Calculated properties

NbWS3Se (P3m1, no. 156) by PBE+D3(BJ) → mean density of states in a window of roughly ±0.2 eV centred on EF 0.452 states/eV per atom, G_VRH 36.56 GPa, VRH-averaged elastic modulus E 91.01 GPa, single-crystal elastic constant C11 202.4 GPa, single-crystal elastic constant C12 52.25 GPa, single-crystal elastic constant C13 9.70 GPa
Ni4AgCuBi2 (Pm, no. 6) by AM05 → mean density of states in a window of roughly ±0.2 eV centred on EF 0.746 states/eV per atom
ReSSe (P-6m2, no. 187) by r²SCAN → mean density of states in a window of roughly ±0.2 eV centred on EF 0.818 states/eV per atom
Au3Ag2In2Sn3 (C2/m, no. 12) by GGA-PBEsol → mean density of states in a window of roughly ±0.2 eV centred on EF 0.365 states/eV per atom
rock-salt TaC (Fm-3m, no. 225), at 5 GPa by GGA-PBE → mean density of states in a window of roughly ±0.2 eV centred on EF 0.316 states/eV per atom, ⟨vF⟩ 9.597 10⁵ m/s, Drude ħω_p (rms average over x, y and z) 8.274 eV, ⟨ρλ⟩ (orientational average) 6.979 10⁻¹⁶ Ω m² [lab value: TaC (Fm-3m) at ambient pressure: plasma energy 7.9 eV (fit to optical phase data)]
ZrMoSe3Te (P3m1, no. 156) by LDA → mean density of states in a window of roughly ±0.2 eV centred on EF 0.415 states/eV per atom
BaYCu2O5 (P4/mmm, no. 123), -1.5% biaxial strain in the (001) plane by GGA-PBE → mean density of states in a window of roughly ±0.2 eV centred on EF 0.502 states/eV per atom, average of the two in-plane principal stresses (tension taken as positive) -4.910 GPa
HfTaNb2N4 (P2/m, no. 10) by SCAN → mean density of states in a window of roughly ±0.2 eV centred on EF 0.372 states/eV per atom
LaSbTe4 (P-6m2, no. 187) by PBE+D3(BJ) → mean density of states in a window of roughly ±0.2 eV centred on EF 0.626 states/eV per atom
Sn4GeSi3 (R3m, no. 160), +0.5% biaxial strain in the (0001) plane by GGA-PBE → mean density of states in a window of roughly ±0.2 eV centred on EF 0.151 states/eV per atom
Fe2CoNi (P4/mmm, no. 123), -0.5% biaxial strain in the (001) plane by PW91 → mean density of states in a window of roughly ±0.2 eV centred on EF 0.999 states/eV per atom, ⟨vF⟩ 3.058 10⁵ m/s, DOS spin polarization near EF -68.37 %, maximum atom-resolved spin moment 2.631 μB
CoFe (Pm-3m, no. 221) by GGA-PBE (remark: doubtful) → mean density of states in a window of roughly ±0.2 eV centred on EF 3.313 states/eV per atom, ⟨vF⟩ 1.634 10⁵ m/s
Ru2SbS (Pmm2, no. 25) by GGA-PBE → mean density of states in a window of roughly ±0.2 eV centred on EF 0.531 states/eV per atom, ⟨vF⟩ 3.638 10⁵ m/s
TaPtS3Se, sheet, +2% biaxial strain in its plane by GGA-PBE → mean density of states in a window of roughly ±0.2 eV centred on EF 0.639 states/eV per atom
PbFeO3 (Pm-3m, no. 221) by BLYP → mean density of states in a window of roughly ±0.2 eV centred on EF 0.259 states/eV per atom, DOS spin polarization near EF -19.73 %, maximum atom-resolved spin moment 2.623 μB [lab value: PbFeO3 (charge-ordered orthorhombic perovskite superstructure, Cmcm): ordered moment 3.8 μB (for Fe, 2 K, neutron powder diffraction)]
Ni4SiGe3 (Pm), -1.6% biaxial strain in the (100) plane by GGA-PBE → mean density of states in a window of roughly ±0.2 eV centred on EF 0.281 states/eV per atom